Calculated properties

VNbO₄ (space group #109) / DFT-PBE / magnetic moment: 0.33 Bohr magnetons per atom
CoFe (space group #11), (010) surface, thickness t = 11.8 Å / AM05 / magnetic moment: 2.20 Bohr magnetons per atom
manganese bismuthide (MnBi) (space group #194) / rev-vdW-DF2 / magnetic moment: 1.72 Bohr magnetons per atom [measured: saturation moment per atom = 1.98 μB (NiAs type, annealed above 200 C)]
PdNi₂ (space group #164), (112̄0) surface, thickness t = 5.2 Å / DFT-PBEsol / magnetic moment: 0.62 Bohr magnetons per atom
Li₂FeCoO₄ (space group #12), (010) surface, thickness t = 5.6 Å / DFT-PBEsol / magnetic moment: 0.62 Bohr magnetons per atom
MgMn₆Sn₃Ge₃ (space group #187) / DFT-r2SCAN / magnetic moment: 1.23 Bohr magnetons per atom
RhCo (space group #187), (112̄0) surface, thickness t = 5.3 Å / DFT-PBE / magnetic moment: 1.50 Bohr magnetons per atom
RuCoCu₂ (space group #156), (112̄0) surface, thickness t = 5.1 Å / DFT-PBEsol / magnetic moment: 0.45 Bohr magnetons per atom
VPBr (space group #186), nanosheet, 1 monolayer / r2SCAN+rVV10 / magnetic moment: 0.22 Bohr magnetons per atom
Cu2Sb-type manganese aluminum germanide, (100) surface, thickness t = 5.8 Å / optB86b-vdW / magnetic moment: 0.72 Bohr magnetons per atom
FeCoPd2 (space group Pmmm), (110) surface, 4.4 Å film / DFT-PBE / magnetic moment: 1.46 Bohr magnetons per atom
IrCo3 (space group Cmc21), (110) surface, 8.7 Å film / DFT-PBE / magnetic moment: 1.53 Bohr magnetons per atom
full-Heusler MnNi₂Sn / DFT-PBE / magnetic moment: 0.99 Bohr magnetons per atom [measured: saturation moment per atom = 1.002 μB (low-temperature magnetization)]
L10 NiFe, (110) surface, thickness t = 5.2 Å / DFT-PBEsol / magnetic moment: 1.78 Bohr magnetons per atom
Fe₂PtNi₉ (space group #164) / PW91 / magnetic moment: 1.00 Bohr magnetons per atom
Na₂ReI₆ (space group #148), nanosheet, 1 monolayer / DFT-PBE / magnetic moment: 0.33 Bohr magnetons per atom
NbTiO₄ (space group #119), (100) surface, thickness t = 5.9 Å / revPBE / magnetic moment: 0.04 Bohr magnetons per atom
TiVO₄ (space group #119) / DFT-PBE / magnetic moment: 0.16 Bohr magnetons per atom
Fe₅Ni₂ (space group #12), (100) surface, thickness t = 4.1 Å / DFT-r2SCAN / magnetic moment: 2.29 Bohr magnetons per atom
Mg₃FeSi₂O₈ (space group #26) / LAK / magnetic moment: 0.29 Bohr magnetons per atom
IrRh₅, film with its surfaces parallel to the (100) planes, ≈13-Å-thick layer, film plane {111} in the underlying cubic frame, outermost Rh exchanged for Co / DFT-PBE / magnetic moment: 0.69 Bohr magnetons per atom
Fe₃CoPdNi (space group #38), (010) surface, thickness t = 3.6 Å / r2SCAN+rVV10 / magnetic moment: 2.03 Bohr magnetons per atom
LaMn₂Si₂ (space group #139), (101) surface, thickness t = 11.1 Å / DFT-PBEsol / magnetic moment: 0.83 Bohr magnetons per atom
K2NiF4-type dipotassium manganese tetrafluoride / DFT (LDA) / magnetic moment: 0.71 Bohr magnetons per atom
Hf₃VO₈ (space group #8) / DFT (LDA) / magnetic moment: 0.08 Bohr magnetons per atom
Ni₂PClBr₂ (space group #25) / DFT (LDA) / magnetic moment: 0.19 Bohr magnetons per atom
CoPt, (11-20) film, about 8 Å thick ({110} on the underlying cubic axes), with Ir for the outermost Co / DFT-r2SCAN / magnetic moment: 0.97 Bohr magnetons per atom
Mn3Sn (space group P63/mmc), (0001) surface, 6.4 Å film / DFT-PBE / magnetic moment: 1.63 Bohr magnetons per atom
FeCo₃ (space group #221), (111) surface, thickness t = 4.0 Å / vdW-DF-cx / magnetic moment: 1.97 Bohr magnetons per atom
MoCrSi₂ (space group #4), (001) surface, thickness t = 4.7 Å / DFT-PBEsol (remark: doubtful) / magnetic moment: 0.08 Bohr magnetons per atom
EuB6 (space group Pm-3m), (110) surface, 8.8 Å film / DFT-PBEsol / magnetic moment: 0.96 Bohr magnetons per atom
MnFePtCo (space group #99), (110) surface, thickness t = 8.2 Å / DFT-r2SCAN / magnetic moment: 2.32 Bohr magnetons per atom